Simulation summary

[r2SCAN] Cu23Y6 in Fm-3m: magnetic moment per atom = 0.0 μB per atom
[r2SCAN] O3Si2 in R-3c: V/N = 15 A^3/atom
[r2SCAN] (102) PtRu surface in P4/mmm: surface energy per unit area = 2.5 J m⁻²
[r2SCAN+rVV10] I4Nb4Se9 in P4/nmm: weighted surface energy of the Wulff shape = 0.19 J m⁻², area fraction of the dominant facet family in the Wulff shape = 43 %, equilibrium morphology flatness = 2.22, elongation of the Wulff shape = 1, Wulff shape sphericity Ψ = 0.80, formation energy ΔE_f for a 5 nm crystallite = -0.624 eV atom⁻¹
[DD-RSH-CAM with spin-orbit coupling] BaHLuO2 in P4/mmm: theoretical E_gap = 4.8 eV
[r2SCAN] RbSr2La2BiCu3O10 in P-1: maximum local magnetic moment = 0.51 μ_B, net magnetization = 0.00 T
[r2SCAN] O4TaTl3 in P6_3: magnetic moment per atom = 0.0 μB per atom
[r2SCAN] GdCu18In9Ga8O36 in P-3m1: bulk modulus = 148 GPa
[r2SCAN+U, scaled to measurement] MgBe2(PO4)2 in P-3c1: Mn²⁺ luminescence energy from r2SCAN+U = 2.26 eV
[r2SCAN] Cr7GaN32TaZn23 in Cm: formation energy per atom = -0.3 eV atom⁻¹
[r2SCAN+rVV10] La3NaTe4 in P6_3/mmc: formation energy per atom = -1.7 eV atom⁻¹
[r2SCAN] (0001) CaO2Zr2 surface in R-3m: surface energy per unit area = 1.4 J m⁻²
[r2SCAN] (0001) Mo19N27 surface in P31m, slab: large: F adsorption energy (r2SCAN) = -1.57 eV
[r2SCAN] (210) GaPd2Si surface in P2_1: surface energy per unit area = 1.0 J m⁻²
[HSE06] Ge7O16Zr in Immm: mass per unit volume = 6.08 g/cm³, energy above the convex hull of competing phases = 62 meV atom⁻¹
[r2SCAN+rVV10] (101) Al2CaGeTb2Te8 surface in P2_1/m: surface energy per unit area = 0.5 J m⁻²
[HSE06] HfLu2MgTe6 in P-31m: theoretical E_gap = 1.1 eV
[r2SCAN+rVV10] B2O6S in I-42m: V/N = 12 A^3/atom
[HSE06] elpasolite Cl6Cs2InNa: theoretical E_gap = 4.6 eV; vs observed: optical gap 4.9 eV (powder, UV-vis absorption)
[HSE06+D3] alpha-MoO3: formation energy per atom = -1.8 eV atom⁻¹; vs observed: formation enthalpy -745 kJ/mol (orthorhombic, 298 K)
[r2SCAN] Na2ScInS4 in R-3m: V/N = 21 A^3/atom
[PBEsol] Ta2Zr in I4/mmm: V/N = 19 A^3/atom
[r2SCAN+rVV10] InGaAs2 in P-42c, (102) surface: surface energy per unit area = 0.8 J m⁻²
[r2SCAN] Co16MoNb15Sn16 in I-43m: mass per unit volume = 8.65 g/cm³, energy above the convex hull of competing phases = 17 meV atom⁻¹, energy of cohesion = 5.02 eV atom⁻¹, total DOS at the Fermi energy = 0.26 per eV per atom
[r2SCAN] Ag3Nb4O12 in P-1: V/N = 13 A^3/atom
[r2SCAN] (111) BMn2Pd6 surface in Fm-3m: electron work function = 4.8 eV
[r2SCAN] ordered Sn0.1Si0.9 in Imm2: modulus of rigidity = 62 GPa, tensile modulus = 151 GPa
[r2SCAN] AlN2Ta in P6_3mc: mass per unit volume = 9.25 g/cm³, energy above the convex hull of competing phases = 276 meV atom⁻¹, energy of cohesion = 6.50 eV atom⁻¹
[r2SCAN] CuHgInK2S4 in C2/c: mass per unit volume = 4.23 g/cm³, energy above the convex hull of competing phases = 46 meV atom⁻¹, energy of cohesion = 3.09 eV atom⁻¹
[r2SCAN] CaLa2O6Pd in P2_1/c: mass per unit volume = 6.32 g/cm³, energy above the convex hull of competing phases = -33 meV atom⁻¹, energy of cohesion = 5.83 eV atom⁻¹
[r2SCAN] (110) Cs2HfO12TeW2 surface in C2/m: surface energy per unit area = 0.8 J m⁻²
[r2SCAN] B9C3N8 in R-3m: theoretical E_gap = 0.7 eV